Simulation summary

1. zincblende AlAs in F-43m: r2SCAN V/N 22.9 Å^3/atom; vs measured: volume 22.67 Å³/atom (diffraction)
2. O3-LiTiS2: optB88-vdW electronic density of states near the Fermi level (within about 0.2 eV) 0.579 states/eV per atom, mean Fermi speed 3.020 10⁵ m/s, spin polarization P close to the Fermi level 20.35 %
3. ScInAlN3 in Imm2, +1.6% uniaxial strain along [001]: AM05 effective mass of electrons 0.51 mₑ
4. K2MgSiO4 in F-43m: PBEsol calculated direct band gap 2.763 eV
5. hcp Mg in P63/mmc, +1.5% uniaxial strain along [11-20]: LDA lowest zone-centre optic mode frequency (negative when imaginary) 130.3 cm⁻¹
6. Ge3Si in R3m, -3% biaxial strain in the (10-10) plane, other dimensions held: PBE (remark: without LO-TO splitting) highest Γ-point phonon frequency 413 cm⁻¹
7. perovskite CsCdF3, +1.2% shear strain between [001] and [110]: PBE average nearest-neighbor distance 2.465 Å, shortest center-to-vertex distance in the F coordination polyhedron 2.279 Å, maximum distance from F to its first-shell neighbors 2.279 Å
8. Li2TaNbO6 in Fm-3m, at 7.5 GPa: HSE06@PBE calculated band gap E_g 3.91 eV